First-principles data

r2SCAN+rVV10 gives tetragonal K₂CrCl₆ (I4/mmm, tetragonal) a heat of formation of -1.76 eV/atom.
r2SCAN predicts that monoclinic Pb₂(BO₃)F (Cm, monoclinic) has a magnetic moment per atom of 0.00 μB per atom.
r2SCAN predicts that cubic PdPb₂ (Fm3̄m, cubic) has a total solar absorptance of a smooth, flat surface of 20 %, a −ε1/ε2 at 633 nm of 2.60, a 633 nm reflectivity of 86 % and a visible light transmittance of a film 10 nm thick of 39 %.
r2SCAN gives trigonal Li₂NiAt₆ (P3̄1m, trigonal) a heat of formation of -0.46 eV/atom.
r2SCAN+rVV10 gives rock-salt InSe (Fm-3m) a volume of 24.8 Å³/atom.
HSE06 gives tetragonal Cs₂SnTe₅ (I4/mcm, tetragonal) a computed minimum vertical gap between the valence and conduction bands of 1.27 eV.
HSE06 gives orthorhombic Sr₃SnS₄ (Cmc2₁, orthorhombic) a computed minimum vertical gap between the valence and conduction bands of 1.62 eV.
r2SCAN predicts that CoNiBe3 (P4/mmm) has a magnetic moment per atom of 0.00 μB per atom.
isotropic Eliashberg theory in PBEsol predicts that NaAu4Hg (F-43m) has an isotropic Eliashberg Tc of 0.1 K.
PBEsol predicts that orthorhombic Yb₂Tl (Pnma, orthorhombic) has a mean linear thermal expansion coefficient at room temperature (full QHA, PBEsol) of 20.5 10⁻⁶/K, a PBEsol thermal expansion mode cancellation ratio −α_neg/α_pos at room temperature of 0.0 % and a (∂T/∂P)_S at room temperature from PBEsol of 10.8 K/GPa.
r2SCAN gives cubic Yb (Fm3̄m, cubic) a volume of 35.1 Å³/atom. Measurements on Yb (Fm-3m) find a volume of 41.28 Å³/atom (diffraction).
r2SCAN predicts that CdCl2-type CdBr₂ has a high-frequency dielectric constant ε∞ of 3.77.